Formula, Symmetry, System, experiment, Method, Remark, Result
half-Heusler LiZnN, -, using the r²SCAN-relaxed structure, band gap = 1.91 eV (at an unstated temperature), "r2SCAN's gap plus its shift to 300 K, by r2SCAN's harmonic phonons, and in part a learned potential's expansion of a structure that it relaxed and DFT didn't", -, calculated electronic band gap 0.8 eV
luberoite (Pt5Se4), -, -, "a = 6.584, b = 4.602, c = 11.1 Å (single crystal, X-ray diffraction, on the paper's own axes)", HSEsol, -, lattice parameter along the a axis 6.548 Å; b 4.581 Å; length of lattice vector c 11.057 Å; unit-cell angle β 101.78 deg
antifluorite Na2Te, -, -, -, OFR2, -, "calculated smallest direct band-gap energy Eg,dir 2.44 eV"
zincblende CdTe, -, lattice parameters and atomic positions from r2SCAN+rVV10, "band gap = 1.44 eV (β, 300 K)", r2SCAN0, -, "calculated smallest direct band-gap energy Eg,dir 2.47 eV"
scheelite-type PbWO4, I41/a, -, "static permittivity = 21.4 (ceramic, microwave frequency)", DFT-LDA, -, static dielectric constant 20
B2 ScPd, -, -, a = 3.283 Å (diffraction), B3LYP, -, lattice parameter along the a axis 3.333 Å
wurtzite GaN, P63mc, -, "refractive index = 2.3 (wurtzite, infrared)", GGA-PBEsol, "of the electrons alone, at long wavelengths", refr. index 2.43; birefringence magnitude 0.0378
β-CdTeO3, -, -, "a = 7.458, b = 14.522, c = 11.046 Å (293 K, diffraction, on the paper's own axes)", vdW-DF2, -, lattice parameter along the a axis 7.787 Å; b 14.958 Å; length of lattice vector c 11.439 Å
delafossite PdCrO2, -, -, "a = 2.923, c = 18.093 Å (delafossite, 300 K, hexagonal setting, synchrotron X-ray powder diffraction)", AM05, -, lattice parameter along the a axis 2.857 Å; length of lattice vector c 18.246 Å
wurtzite-stannite Cu2CdSiS4, -, -, -, OFR2, -, heat of formation -0.6 eV/atom
Ti2AlC MAX phase, P63/mmc, -, -, GGA-PBEsol, without LO-TO splitting, highest phonon wavenumber at q = 0 (without LO–TO splitting) 665 cm-1
tetragonal Ba2GdNbO6, I4/m, -, "a = 5.994, c = 8.511 Å (tetragonal)", revPBE+D3, -, lattice parameter along the a axis 5.981 Å; length of lattice vector c 8.579 Å